Li₂Ag₄ZnPb (#166), -3.6% equibiaxial strain in (0001), other strain components zero by GGA-PBE → average nearest-neighbor distance 2.678 Å, shortest Zn–neighbor distance in the first coordination shell 2.611 Å, distance from Zn to its farthest first-shell neighbor 2.702 Å
TaWTiN3 (Cm), -0.5% uniaxial strain along [010] by GGA-PBE → distance from Ta to its farthest first-shell neighbor 2.213 Å, mean transverse strain ε_trans 0.108 %
α-cristobalite silica (#92), biaxially strained by +2.4% in the (001) plane by HSE06@PBE → computed lowest direct band-gap energy E_dir 7.202 eV [expt.: unstrained SiO2 (P42/mnm): optical gap = 8.75 eV (single crystal, 290 K, optical absorption threshold)]
titanium disulfide, two-dimensional (2D) nanosheet by GGA-PBEsol → work function Φ 5.91 eV
B3 beryllium telluride by GGA-PBE → unit-cell parameter a 5.664 Å, ρ 4.995 g/cc, average nearest-neighbor distance 2.452 Å, smallest separation between any beryllium atom and another atom 2.452 Å [expt.: a = 5.626 Å (sphalerite, 298 K), density = 5.09 g/cm³ (zincblende, calculated density)]
Li₂AlPTe (#123), keeping the Li₂GaPTe lattice by PW91 → near-Fermi-level density of states (DOS, window half-width ≈ 0.2 eV) 0.193 states/eV per atom
WNb₂ (#164) by DFT-LDA → near-Fermi-level density of states (DOS, window half-width ≈ 0.2 eV) 0.829 states/eV per atom, average electron speed at the Fermi level 5.394 10⁵ m/s
6H-silicon carbide, P63mc starting geometry by vdW-DF-C09 (remark: doubtful: it includes the strain energy of another functional's geometry) → ΔE_f -0.26 eV/atom [expt.: formation enthalpy = -65.2 kJ/mol (6H, 298 K)]
Hg₃STe₂ (#156), +1.5% axial strain along [0001] at fixed cross-section by GGA-PBEsol → computed E_g 0.00 eV
SnGe2SeTe2 (P3m1) by MACE-MPA-0 (machine-learned potential) → G_VRH 13.58 GPa, isotropic Young's modulus in the Voigt–Reuss–Hill (VRH) scheme 35.44 GPa, C11 66.74 GPa, C12 21.11 GPa, C13 22.57 GPa, C33 29.24 GPa
Ga5P2As2Sb (I-4m2) by HSE06+D3(BJ) → computed E_g 1.36 eV
Sr₂HfSnO₆ (#87), -3% axial strain along [110] at fixed cross-section by PBE0@PBE → computed lowest direct band-gap energy E_dir 6.651 eV
TaMoSe₄ (#187) by optB88-vdW → computed E_g 0.00 eV
MoFe (#67) by GGA-PBEsol → distance from Mo to its farthest first-shell neighbor 3.103 Å
Hf2ZrTiO8 (P2) by GGA-PBEsol (remark: doubtful) → harmonic average of the effective mass of holes over crystal directions 2.808 mₑ
titanium dioxide (#154), +1.6% axial strain along [1-100] at fixed cross-section by r2SCAN meta-GGA (remark: doubtful) → harmonic average of the effective mass of holes over crystal directions 1.747 mₑ [expt.: unstrained TiO2 (anatase, I41/amd): hole mass = 0.8 m_e (298 K)]